We ran vdW-DF-cx on Ta3ReS6Se2 (Imm2) (remark: doubtful: it includes the strain energy of another functional's geometry) and found that its E_f is -1.00 eV/atom.
When cubic CuAuAgIn (F-43m) is calculated with DFT-PBEsol, the E_f is -0.04 eV/atom.
When tetragonal La2Dy2Ge2O (I4/mmm) is calculated with SevenNet-0 (machine-learned potential), the E_f is -1.48 eV/atom.
When Li2HgGeS3Se (P1) (P1 order with 50% unlike pairs) is calculated with r2SCAN-L (remark: doubtful: it includes the strain energy of another functional's geometry), the E_f is -0.78 eV/atom.
We ran PET-MAD-S 1.6 (machine-learned potential) on orthorhombic Hf2Zn3Al3 (Pmmm) and found that its E_f is -0.39 eV/atom. As measured, Hf2Zn3Al3 (alloy, Pm-3m) has a formation enthalpy of -360.8 kJ/mol, or -0.4674 eV/atom (300 K, direct drop calorimetry).
We ran DFT-PBEsol on W4NiRhAl6 (P-3m1) and found that its E_f is -0.30 eV/atom.
We ran DFT-r2SCAN on rhombohedral LaCrO3 (R-3c) and found that its E_f is -3.22 eV/atom. In experiments on LaCrO3 (Pnma), the formation enthalpy is -1536 kJ/mol (298.15 K, from solid-state cell emf measured at 875-1175 K).
We ran SevenNet-l3i5 (machine-learned potential) on Tl2SnCl6 (Fm-3m) and found that its E_f is -1.07 eV/atom.
When orthorhombic MoNi5 (Cmmm) is calculated with SevenNet-0 (machine-learned potential), the E_f is -0.12 eV/atom.
We ran r2SCAN+rVV10 on orthorhombic Fe4PtPdNi2 (Cmmm) and found that its E_f is -0.15 eV/atom.
We ran PET-OMAD-S+D3(BJ) (machine-learned potential) on monoclinic Bi7SbSe12 (Pm) and found that its E_f is -0.36 eV/atom.
When triclinic As4SO7 (P-1) is calculated with r2SCAN+D4 (remark: doubtful: it includes the strain energy of another functional's geometry), the E_f is -1.11 eV/atom.
When trigonal Ti6Y2N (P-3m1) is calculated with DFT (LDA) (remark: doubtful: it includes the strain energy of another functional's geometry), the E_f is -0.36 eV/atom.
We ran WC on orthorhombic CsRbNiI5 (Imm2) (remark: doubtful: it includes the strain energy of another functional's geometry) and found that its E_f is -1.08 eV/atom.
When MoFeB2 (Pnma) is calculated with DFT-PBEsol, the E_f is -0.41 eV/atom.
We ran DFT-r2SCAN on hexagonal Mn4GeC2As (P-6m2) and found that its E_f is -0.07 eV/atom.
When orthorhombic Pb6S2SeTe3 (Pmmm) is calculated with PET-OMAD-S (machine-learned potential), the E_f is -0.40 eV/atom.
When VRuCoAl (P4mm) is calculated with AM05 (remark: doubtful: it includes the strain energy of another functional's geometry), the E_f is -0.45 eV/atom.
When tetragonal BaRh2Sb2 (I4/mmm) is calculated with DFT-r2SCAN, the E_f is -0.78 eV/atom.
When RhPtAl2 (P4/mmm) is calculated with DFT (LDA), the E_f is -1.02 eV/atom.
We ran TM on Sc4RuPd2Zn (R-3m) (remark: doubtful: it includes the strain energy of another functional's geometry) and found that its E_f is -0.64 eV/atom.
When ThTeF2 (Pmmn) is calculated with SCAN, the E_f is -3.27 eV/atom.
When monoclinic MgHg2S3 (Cm) (Cm ordering) is calculated with DFT-r2SCAN, the E_f is -0.67 eV/atom.
We ran DFT (LDA) on triclinic WOBr2I2 (P-1) (P-1 atomic arrangement with 71% mixed pairs) (remark: doubtful: it includes the strain energy of another functional's geometry) and found that its E_f is -1.24 eV/atom.
When Ba3Pb2Si2 (Immm) is calculated with PET-OMat-S (machine-learned potential), the E_f is -0.41 eV/atom.
We ran DFT-r2SCAN on tetragonal BaIrRhP2 (I-4m2) and found that its E_f is -1.05 eV/atom.
When La4Y2Ge3Se3 (C2/m) is calculated with PET-OMAD-S (machine-learned potential), the E_f is -1.37 eV/atom.
We ran r2SCAN+rVV10 on monoclinic C2H6N4Se2 (P2_1/c) and found that its E_f is 0.04 eV/atom.
We ran MACE-MPA-0 (machine-learned potential) on tetragonal PdPtSi (P4/nmm) and found that its E_f is -0.69 eV/atom.
We ran DFT-HSE06 on TlTaF8 (Amm2) and found that its E_f is -2.69 eV/atom.
We ran DFT-PBEsol on orthorhombic Pb3MgHg2Te6 (Cmmm) and found that its E_f is -0.31 eV/atom.
We ran rev-vdW-DF2 on tetragonal Mo3Ga2 (P4/mbm) (remark: doubtful: it includes the strain energy of another functional's geometry) and found that its E_f is 0.07 eV/atom.